Computed values

crystal & symmetry & system & method & remark & result & lab value \\
\hline
rhombohedral Pb3SrS4 & R-3m & -0.5% uniaxial strain along [1-100] & GGA-PBEsol & - & calculated smallest direct gap 0.770 eV & - \\
tetragonal SnGeS4 & I-4 & - & r²SCAN & - & formation energy -0.43 eV/atom & - \\
KRb2Sc3Te6 & Cm & - & AK13 & doubtful & electron effective mass 1.11 m_e & - \\
monoclinic PbK2I4 & C2/m & - & HSE06 & without LO-TO splitting & highest zone-center phonon 109 cm-1 & - \\
trigonal SnAgKCl6 & P312 & - & LDA & - & volume 27.0 Å³/atom & - \\
tetragonal Ni2PtPdGeSi & P4mm & -0.8% uniaxial strain along [110] & r²SCAN & - & volume 13.0 Å³/atom & - \\
V5Cu & Cmmm & - & r²SCAN & without LO-TO splitting & highest zone-center phonon 279 cm-1 & - \\
tetragonal Sr4SSe3 & P4/mmm & - & HLE16 & doubtful & electron effective mass 0.52 m_e & - \\
rhombohedral Sn7SSe5Te & R3m & - & r²SCAN & - & formation energy -0.39 eV/atom & - \\
CsHgBiBr3Cl3 & P1 & on the lattice of RbHgBiBr3Cl3 & r²SCAN & - & mean distance from the Cs site to its 6 nearest neighbours 3.555 Å & - \\
PtCu2In & I-4m2 & - & r²SCAN & - & volume 14.6 Å³/atom & - \\
orthorhombic W2TaTi & Pmmm & - & EAM (force field) & - & shear modulus (Hill average) 95.95 GPa; Young's modulus (Hill average) 249.7 GPa; Poisson's ratio (Hill average) 0.301; longitudinal speed of sound in a polycrystal 4.773 km/s; transverse speed of sound in a polycrystal 2.546 km/s; elastic Debye temperature 331.1 K & - \\
rhombohedral Al2Fe5 & R-3m & - & HSE06 & - & magnetic moment 1.98 μB/atom & - \\
tetragonal Nb2HfO4 & I4_1/amd & - & rVV10 & - & density of states within about 0.4 eV of the Fermi level 0.305 states/eV per atom & - \\
tetragonal Ni2KSe2 & I4/mmm & at 4 GPa & HISS & doubtful: it relaxed to a cell whose proportions differ from the given one's by over 8% & volume 18.7 Å³/atom & Ni2KSe2 (I4/mmm) at ambient pressure: volume = 20.49 Å³/atom (300 K, diffraction) \\
tetragonal GaB2N2P & I-4m2 & -1.5% biaxial strain in the (110) plane & r²SCAN & - & volume 9.5 Å³/atom & - \\
tetragonal AlPt2TiCa & I-4m2 & - & GGA-PBEsol & - & resistivity times mean free path, ρλ (in the basal plane) 12.32 10⁻¹⁶ Ω m²; resistivity times mean free path, ρλ (along c) 21.27 10⁻¹⁶ Ω m²; Poisson's ratio (Hill average) 0.377; longitudinal speed of sound in a polycrystal 4.266 km/s; transverse speed of sound in a polycrystal 1.896 km/s; elastic Debye temperature 239.1 K & - \\
tetragonal V3S2 & I4/mmm & - & HSE06+D3(BJ) & without LO-TO splitting & highest zone-center phonon 439 cm-1 & - \\
Ti2VAlN2 & Imm2 & - & HISS & - & calculated band gap 0.00 eV & - \\
rhombohedral InCa2KBr6 & R3 & - & r2SCAN+SOC & - & hole mass (harmonic mean over directions) 3.517 m_e & - \\
tetragonal TaCdN2 & P4/mmm & - & PET-OMat-S (machine-learned potential) & without LO-TO splitting & highest zone-center phonon 570 cm-1 & - \\
NaLiCdI4 & P2/m & - & HSE06 & - & calculated band gap 3.31 eV & - \\
orthorhombic Au3PtRu2V2 & Fmmm & - & GGA-PBEsol & - & bulk modulus 236 GPa & - \\
trigonal Ga3Fe2 & P-3m1 & - & r²SCAN & - & magnetic moment 0.90 μB/atom & - \\
trigonal TiSnS2Se2 & P3m1 & - & r2SCAN+rVV10 & without LO-TO splitting & highest zone-center phonon 351 cm-1 & - \\
tetragonal Al2ZnTa & P4/mmm & - & MS1 & - & volume 15.3 Å³/atom & - \\
tetragonal CoLi2Ba2O2Se2 & I4/mmm & - & HSE06 & - & magnetic moment 0.30 μB/atom & - \\
monoclinic GaIn5AsPSb4 & Cm & - & GGA-PBEsol & - & formation energy -0.10 eV/atom & - \\
Al3BN4 & P-43m & +1% biaxial strain in the (110) plane & MS0 & - & energy relative to the unstrained cell 2.757 meV/atom; mean in-plane stress, positive in tension 5.328 GPa & - \\
tetragonal Li2KF3 & I4/mmm & - & GGA-PBEsol & doubtful: the cell is unstable against strain in DFT & elastic constant C11 50.70 GPa; elastic constant C12 102.9 GPa; elastic constant C13 14.38 GPa; elastic constant C33 87.75 GPa; elastic constant C44 17.58 GPa & - \\
Zr2NiSi2 & Immm & - & BEEF-vdW & - & formation energy -0.89 eV/atom & - \\
cubic ReSTe & F-43m & - & r²SCAN & - & volume 21.7 Å³/atom & volume = 21.19 Å³/atom (diffraction) \\